Calculated properties

Experimentally, V3Si (Pm-3n) has a volume of 13.24 Å³/atom (diffraction). GGA-PBEsol gives A15 V$_{3}$Si [Pm$\bar{3}$n] a volume of 12.6 Å³ per atom.

GGA-PBE gives Y$_{2}$Ru$_{3}$Ni [R$\bar{3}$m] a calculated electronic band gap of 0.00 eV.